Calculations on TaAl3 (Fm-3m) with DFT-PBEsol yield an enthalpy of formation of 0.23 eV/atom. Measurements on TaAl3 (I4/mmm) find a formation enthalpy of -95.3 kJ/mol (298 K, Knudsen effusion mass spectrometry).
With r2SCAN+D3(BJ), we obtain for C10H16N2O2 (P-1) (at 0.5 GPa) a lattice constant a of 5.420 Å, a lattice parameter b of 6.697 Å, a length of lattice vector c of 6.986 Å, a calculated density of 1.414 g/cm^3, a mean nearest-neighbour distance of 1.089 Å and a shortest C–neighbor distance in the first coordination shell of 1.082 Å. Experiment gives C10H16N2O2 (P-1) a = 5.706, b = 6.76, c = 7.077 Å (single crystal, 150 K, single-crystal X-ray diffraction, on the paper's own axes).
Calculations on Pt2Cu2Mn (R-3m) (on the lattice of Pt2Cu2Al) with DFT-PBEsol yield a DOS near EF (about ±0.2 eV) of 0.755 states/eV per atom, a spin polarisation in the vicinity of the Fermi level of -29.09 %, an isotropic shear modulus μ (Hill approximation) of 72.04 GPa, a Hill Young's modulus EH of 190.5 GPa, an elastic constant C11 of 289.8 GPa and an elastic constant C12 of 108.9 GPa.
With DFT-PBEsol, we obtain for Ca2Co2CuO5 (Amm2) (-1% biaxial strain in the (001) plane) a maximum local spin moment of 1.441 μ_B.